Computed values

hexagonal Al5W in No. 182, uniaxial strain ε = -0.8% along [0001]
functional: r²SCAN
lattice constant a: 4.872 Å
lattice constant c: 8.755 Å
density: 5.881 g/cm³
mean distance to the nearest neighbour: 2.723 Å
shortest distance from Al to its first shell of neighbours: 2.720 Å
longest distance from Al to its first shell of neighbours: 2.843 Å
lab value: unstrained Al5W (P63): density = 5.742 g/cm³ (X-ray)

rhombohedral AlIn2O6Y in No. 146, uniaxial strain ∥ [0001]: +1.6%, transverse dimensions constant
functional: r²SCAN
hole mass (harmonic mean over directions): 2.275 m_e
energy relative to the unstrained cell: 2.129 meV/atom
uniaxial stress, positive in tension: 3.986 GPa

trigonal Al4SSeTe2 in No. 156
functional: GW (G0W0@PBE)
computed band gap: 1.64 eV

GaSb in R-3m
functional: LAK
density of states within about 0.2 eV of the Fermi level: 0.470 states/eV per atom
mean Fermi velocity: 13.99 10⁵ m/s

cubic PtSiV6 in No. 200, (001) in-plane biaxial strain of -1.5%
functional: PET-OMat-S (machine-learned potential)
remark: without LO-TO splitting
highest zone-center phonon frequency: 344 cm⁻¹

tetragonal CaHf2O6Sr in No. 123
functional: MACE-MPA-0+D3(BJ) (machine-learned potential)
bulk modulus: 173 GPa

orthorhombic CuW3 in No. 65, pressure: 4.5 GPa
functional: r²SCAN
density of states within about 0.2 eV of the Fermi level: 0.598 states/eV per atom
mean Fermi velocity: 5.080 10⁵ m/s

cubic AgBa2Sb in No. 225, (110) in-plane biaxial strain of +0.5%
functional: PBE+D3(BJ)
energy relative to the unstrained cell: 0.348 meV/atom
mean in-plane stress, positive in tension: 0.314 GPa

CuGe2N3 in Cmc21, -0.8% biaxial strain in the (001) plane
functional: PBEsol
density of states within about 0.4 eV of the Fermi level: 0.043 states/eV per atom

ZnSiN2 in P21/c, -1.5% biaxial strain in the (001) plane
functional: LDA
energy relative to the unstrained cell: 5.336 meV/atom
mean in-plane stress, positive in tension: -5.474 GPa

cubic Cs2F6GaNa in No. 225
functional: PBEsol
formation energy: -2.84 eV per atom

CaTiCo10 in P6/mmm, -1.5% biaxial strain in the (0001) plane
functional: PBEsol
remark: doubtful
density of states within about 0.4 eV of the Fermi level: 1.381 states/eV per atom
spin polarisation near the Fermi level: -62.19 %
largest spin moment on one atom: 1.568 μB

orthorhombic Si4Ta5TiZr2 in No. 35
functional: LDA
volume: 16.0 Å³ per atom

trigonal CSi3 in No. 156, (0001) in-plane biaxial strain of +2.4%, no out-of-plane cell relaxation
functional: Tersoff (force field)
energy relative to the unstrained cell: -79.97 meV/atom
mean in-plane stress, positive in tension: 6.136 GPa

orthorhombic Co2CsF7 in No. 65
functional: r²SCAN
net magnetic moment: 0.00 μB per atom

Ga3AlP3Sb in Pmm2
functional: LDA
computed smallest direct gap: 0.652 eV

TaWSi2 in Pmmm, at 3 GPa
functional: WC
density of states within about 0.2 eV of the Fermi level: 0.513 states/eV per atom
mean Fermi velocity: 6.777 10⁵ m/s

trigonal CHfMo2N2 in No. 156
functional: PBEsol
density of states within about 0.2 eV of the Fermi level: 0.469 states/eV per atom

orthorhombic AlB2P3 in No. 63, pressure: 6 GPa
functional: rev-vdW-DF2
lattice constant a: 3.345 Å
lattice constant b: 18.22 Å
lattice constant c: 5.922 Å
density: 2.604 g/cm³
mean distance to the nearest neighbour: 1.902 Å
shortest distance from B to its first shell of neighbours: 1.827 Å

rhombohedral AlGaIn2O6 in No. 146, uniaxial strain ε = -1.5% along [11-20]
functional: LDA
computed smallest direct gap: 2.150 eV

paraelectric Bi2O9SrTa2 in No. 139, (001) in-plane biaxial strain of -3%
functional: r²SCAN
lattice constant a: 3.793 Å
lattice constant c: 25.51 Å
density: 9.150 g/cm³
mean distance to the nearest neighbour: 2.093 Å
shortest distance from O to its first shell of neighbours: 1.899 Å
longest distance from O to its first shell of neighbours: 2.287 Å
lab value: unstrained Bi2O9SrTa2 (orthorhombic layered perovskite, Cmc21): density = 8.785 g/cm³ (theoretical density from lattice constants); unstrained Bi2O9SrTa2 (I4/mmm): a = 3.927, c = 25.142 Å (diffraction)

Li2NiAs2 in Cmcm
functional: LDA
density: 4.726 g/cm³
mean distance to the nearest neighbour: 2.469 Å
lattice constant a: 5.289 Å
lattice constant b: 12.31 Å
lattice constant c: 4.799 Å
mean distance from the Li site to its first shell of neighbours: 2.998 Å

cubic ordered Sn0.5Si0.5O2 in No. 216
functional: r²SCAN
remark: doubtful
hole mass (harmonic mean over directions): 2.579 m_e

rhombohedral Ba3GdInS6 in No. 167
functional: PBE+U
net magnetic moment: 0.64 μB per atom